CsCl-type LiHg (Pm-3m), (110) facet, 4.6 Å film by DFT (PBEsol) => theoretical band gap 0.0 eV
Cd2ZnTe3 (Cc) by mBJ => theoretical band gap 2.0 eV
iron palladium (R-3m), (11-20) facet, 6.7 Å film by DFT (PBE) => theoretical band gap 0.0 eV
FeCoPd2 (Pmmm), (110) facet, 8.8 Å film by DFT (PBE) => theoretical band gap 0.0 eV
CsRbAu2Se2 (Amm2), (010) facet, 14.3 Å film by DFT (PBE) => theoretical band gap 1.6 eV
BiSbS2Te (Cm) by mBJ => theoretical band gap 1.2 eV
WMoS2Te2 (Cm), nanosheet, 1 layer by r2SCAN+D3(BJ) => theoretical band gap 1.4 eV
Mn4CoNiCu2Sb4 (I-42m) by DFT (PBEsol) => theoretical band gap 0.0 eV
C14 SrMg2, (10-10) facet, 16.7 Å film by WC => theoretical band gap 0.0 eV
B2PN (Cm) by r2SCAN meta-GGA => theoretical band gap 2.2 eV
TaMoCN (P3m1) by DFT (PBEsol) => theoretical band gap 0.0 eV
TiPtSi (Pnma), (010) facet, 5.7 Å film by DFT (PBE) => theoretical band gap 0.0 eV
cubic aluminum monophosphide by GW (G0W0 from PBE) => theoretical band gap 2.2 eV [experiment: band gap = 2.45 eV (300 K, indirect absorption edge)]
Zn3STe2 (C222) by HSE06@PBE => theoretical band gap 2.0 eV
Pd2GeSi (P21/m), (010) surface, 6.9 Å film by DFT (PBE) => theoretical band gap 0.0 eV
Al2GaAs3 (P3m1), (11-20) facet, 6.0 Å film by PBE0@PBE => theoretical band gap 1.5 eV